First-principles data

GeSnBr2I2 (R3m), +2.4% [1-100] uniaxial strain by rev-vdW-DF2 (remark: doubtful) => hole effective mass m_h* harmonically averaged over directions 2.371 m0
rubidium potassium nickel oxide Rb2K4Ni2O5 (P42/mnm) by PBE+U => highest spin moment of any atom 1.590 Bohr magnetons
tantalum cobalt phosphide Ta4CoP (P4/mcc) by PBE => heat of formation -0.5 eV per atom
intermetallic Fe2Co3Ni3 (P-4m2) by PET-OMat-S (machine-learned potential) (remark: without LO-TO splitting) => highest phonon wavenumber at q = 0 (without LO–TO splitting) 274 cm^-1
intermetallic MnCoNi6 (P4/mmm), -3% [001] uniaxial strain by PET-OMat-S (machine-learned potential) => elastic strain energy 4.302 meV atom⁻¹, tension-positive uniaxial stress -3.993 GPa
cobalt nickel silicide Co4NiSi10 (C2/m), -3.6% [010] uniaxial strain by PBE => N(E) within ~0.4 eV of E_F 0.288 states/eV per atom, elastic strain energy 9.594 meV atom⁻¹, tension-positive uniaxial stress -6.143 GPa
4H-silicon carbide, biaxially strained by +3% in the (0001) plane, cell otherwise fixed by PBE+D3 => calculated band gap 2.1 eV; vs expt.: unstrained SiC (4H, P63mc): band gap 3.2 eV (scanning tunnelling spectroscopy)
zinc chromium gallium oxide Zn4CrGaO7 (P63/mmc) by PBE+U => heat of formation -2.0 eV per atom
SnSi4C5 (I-4m2), +3.6% shear strain between [100] and [001] by PBE (remark: doubtful) => mean high-frequency relative permittivity 7.631, polarization-averaged long-wavelength refractive index 2.763
intermetallic Y3Cu2 (P63/m) by PBEsol => N(E) within ~0.2 eV of E_F 1.171 states/eV per atom
CuAu-ordered Ga2AsSb (P-4m2) by PBE+D4 => heat of formation -0.2 eV per atom
rubidium potassium chromium fluoride RbK2CrF7 (P4/mbm) by PBE+U => highest spin moment of any atom 2.000 Bohr magnetons
Sb2Te3 (R-3m), at 2 GPa by PBE0 => calculated smallest direct gap 0.331 eV
In6P5As (C222) by PBEsol => hole effective mass m_h* harmonically averaged over directions 0.082 m0
rock-salt yttrium antimonide (Fm-3m) by MACE-MPA-0 (machine-learned potential) => volume per atom 30 A^3/atom; vs expt.: volume 29.28 Å³/atom (diffraction)
gadolinium copper arsenide GdCuAs2 (P4/nmm) by PBE => net magnetic moment μ 1.7 μ_B/atom
WSSe, sheet by r2SCAN => electron band mass 0.32 m0
ZrNi4As2 (P42/mnm) by r2SCAN => N(E) within ~0.4 eV of E_F 0.690 states/eV per atom
GaAl3P3As (Cm), (001) biaxial strain, ε = +2% by PBEsol => volume per atom 21 A^3/atom
SnSi2Ge3 (Imm2) by r2SCAN (remark: doubtful: it includes the strain energy of another functional's geometry) => heat of formation 0.1 eV per atom
ordered AlP0.5Sb0.5 (R3m), +2.4% shear, axes [1-100] and [11-20] by PBEsol (remark: doubtful) => electron band mass 0.16 m0
strontium yttrium gallium oxide SrYGaO4 (I4mm), P = 8 GPa by LDA => hole effective mass m_h* harmonically averaged over directions 1.615 m0
TaSiC2 (P3m1), ordered P3m1 structure with 12% unlike-atom pairs by PET-OMAD-S (machine-learned potential) => volume per atom 12 A^3/atom
intermetallic Cu7Zn (P2/m) by GFN1-xTB (tight binding) => lowest ω_opt(Γ) (< 0 if imaginary) -27.32 cm^-1